When electrons in silver cadmium aluminum oxide (AgCd₂AlO₄) (I4̄2m) is calculated with r2SCAN+SOC (remark: The undoped crystal's own electrons and holes change the coefficient by 10 μV/K or more up to 10¹⁸ per cm³ at 300 K, up to 10¹⁹ at 600 K and up to 10¹⁹ at 900 K, and the second set's often at heavier doping and lower temperature too. Those values hang on the gap, and on giving electrons and holes the same relaxation time. r2SCAN usually makes a gap too narrow. HSE06 gives these bands a gap of 1.34 eV), the Seebeck coefficient at 300 K (doping 1e+18 per cm³) is -295 μV/K, the Seebeck coefficient at 300 K (doping 1e+19 per cm³) is -131 μV/K and the Seebeck coefficient at 300 K (doping 1e+20 per cm³) is -37 μV/K.

When ottemannite ditin trisulfide (T = 600 K) is calculated with r2SCAN+rVV10, the lattice thermal conductivity (b) is 2.2 W/(m K).

We ran r2SCAN meta-GGA on lutetium yttrium oxide (Lu₇YO₁₂) (I2₁2₁2₁) and found that its vibrational free energy (50 K) is 58 meV/atom, its vibrational free energy (100 K) is 56 meV/atom, its vibrational free energy (200 K) is 46 meV/atom, its vibrational free energy (298 K) is 27 meV/atom, its vibrational free energy (600 K) is -67 meV/atom and its vibrational free energy (1000 K) is -249 meV/atom.

We ran r2SCAN meta-GGA on pyrochlore neodymium tin oxide (T = 600 K) and found that its frequency below which heat is carried in 100 nm grains (50%) is 61 cm-1 and its frequency below which heat is carried in 100 nm grains (90%) is 240 cm-1.

We ran r2SCAN+rVV10 on Ca5MgTe6 (C2/m) and found that its vibrational free energy (50 K) is 23 meV/atom, its vibrational free energy (100 K) is 17 meV/atom, its vibrational free energy (200 K) is -8 meV/atom, its vibrational free energy (298 K) is -44 meV/atom, its vibrational free energy (600 K) is -200 meV/atom and its vibrational free energy (1000 K) is -466 meV/atom.

We ran HSE06 hybrid DFT on hexagonal Rb3Sb (P63/mmc) and found that its electronic permittivity is 5.99, its refractive index is 2.45, its birefringence is 0.147, its reflectance below the gap is 0.176 and its electronic polarisability is 28.6 Å³ per formula unit.

When holes in In7GaP8 (F-43m) is calculated with r2SCAN+SOC (remark: The undoped crystal's own electrons and holes change the coefficient by 10 μV/K or more up to 10¹⁸ per cm³ at 900 K, and the second set's often at heavier doping and lower temperature too. Those values hang on the gap, and on giving electrons and holes the same relaxation time. r2SCAN usually makes a gap too narrow. HSE06 gives these bands a gap of 1.42 eV), the highest power factor over relaxation time (300 K) is 14 ×10¹⁰ W/(m K² s), the highest power factor over relaxation time (600 K) is 42 ×10¹⁰ W/(m K² s) and the highest power factor over relaxation time (900 K) is 70 ×10¹⁰ W/(m K² s).

When Sc₆SeO₁₂ (R3̄) (T = 600 K) is calculated with r2SCAN meta-GGA, the frequency below which heat is carried in 100 nm grains (50%) is 99 cm-1 and the frequency below which heat is carried in 100 nm grains (90%) is 349 cm-1.

We ran r2SCAN meta-GGA on ordered Ga₀.₂Al₀.₈P (Imm2) and found that its Frohlich mass (hole) is 0.75 m_e and its Frohlich mass (electron) is 0.37 m_e.

When holes in Ca2GeS3 (Immm) is calculated with HSE06+SOC, the Seebeck coefficient at 300 K (doping 1e+18 per cm³) is 625 μV/K, the Seebeck coefficient at 300 K (doping 1e+19 per cm³) is 427 μV/K, the Seebeck coefficient at 300 K (doping 1e+20 per cm³) is 232 μV/K and the Seebeck coefficient at 300 K (doping 1e+21 per cm³) is 69 μV/K.

When CsBe₄(BO₃)₃ (Pnma) (T = 300 K) is calculated with r2SCAN meta-GGA, the cubic forces at classical thermal displacements percent of harmonic is 13, the four phonon percent of heat carrying phonons scattering is 8 and the tunnelling percent of conductivity is 16.

We ran r2SCAN meta-GGA on alpha-Ce2S3 (Pnma) (at 300 K) and found that its frequency below which heat is carried (50%) is 51 cm-1 and its frequency below which heat is carried (90%) is 124 cm-1.

When holmium manganese telluride (Ho₆MnTe₂) (P6̄2m) is calculated with r2SCAN+rVV10 (remark: without LO-TO splitting), the highest zone-center phonon is 213 cm-1.

We ran r2SCAN meta-GGA on Rb₂S₅ (dirubidium pentasulfide) (P2₁2₁2₁) and found that its refractive indices for light polarised (along a) is 2.067, its refractive indices for light polarised (along b) is 1.928 and its refractive indices for light polarised (along c) is 1.954.

When C₆ON₂S₄F (Cmc2₁) is calculated with r2SCAN+rVV10, the volume is 13.7 Å³/atom. Experiment gives it a volume of 14.19 Å³/atom (293 K, diffraction).

We ran r2SCAN meta-GGA on Ca6ZrS8 (Fm-3m) (at 600 K) and found that its median free path (heat carriers) is 17 nm, its median speed (heat carriers) is 3.1 km/s and its median lifetime (heat carriers) is 4.9 ps.

When Ba₂Cu(AsO₄)₂ (C2/m) (T = 300 K) is calculated with r2SCAN meta-GGA, the lattice thermal conductivity within one 100 nm grain (a) is 1.6 W/(m K), the lattice thermal conductivity within one 100 nm grain (b) is 2.3 W/(m K) and the lattice thermal conductivity within one 100 nm grain (c) is 1.7 W/(m K).

When NH₄(HF)₃F (R3c) is calculated with r2SCAN+rVV10, the mean phonon frequency (N) is 641 cm-1, the mean phonon frequency (H) is 1679 cm-1 and the mean phonon frequency (F) is 227 cm-1.

We ran r2SCAN+U on Ba₂CoSbO₆ (I4/mmm) and found that its vibrational free energy (50 K) is 55 meV/atom, its vibrational free energy (100 K) is 53 meV/atom, its vibrational free energy (200 K) is 42 meV/atom, its vibrational free energy (298 K) is 22 meV/atom, its vibrational free energy (600 K) is -77 meV/atom and its vibrational free energy (1000 K) is -265 meV/atom.

We ran r2SCAN meta-GGA on Li₂In₂SiS₆ (Cc) and found that its elastic constant (C46) is -1.3 GPa.

When gadolinium copper tin sulfide (Gd₃CuSnS₇) (P6₃) is calculated with HSE06 hybrid DFT, the electronic permittivity is 6.67, the refractive index is 2.58, the birefringence is 0.022, the reflectance below the gap is 0.195 and the electronic polarisability is 40.9 Å³ per formula unit.

We ran r2SCAN+SOC on electrons in Na₂Cd(SO₄)₂ (sodium cadmium sulfate) (C2/c) and found that its Seebeck coefficient at 300 K (doping 1e+18 per cm³) is -421 μV/K, its Seebeck coefficient at 300 K (doping 1e+19 per cm³) is -229 μV/K and its Seebeck coefficient at 300 K (doping 1e+20 per cm³) is -77 μV/K.

We ran HSE06 hybrid DFT on Er2NiAs2 (P63/mmc) and found that its undoped Seebeck coefficient (a, 300 K) is -9 μV/K, its undoped Seebeck coefficient (a, 600 K) is -17 μV/K, its undoped Seebeck coefficient (a, 900 K) is -21 μV/K, its undoped Seebeck coefficient (c, 300 K) is -14 μV/K, its undoped Seebeck coefficient (c, 600 K) is -32 μV/K and its undoped Seebeck coefficient (c, 900 K) is -51 μV/K.

When La₆NiGe₂S₁₄ (P3) (T = 300 K) is calculated with r2SCAN meta-GGA, the cubic forces at classical thermal displacements percent of harmonic is 17, the four phonon percent of heat carrying phonons scattering is 4 and the tunnelling percent of conductivity is 13.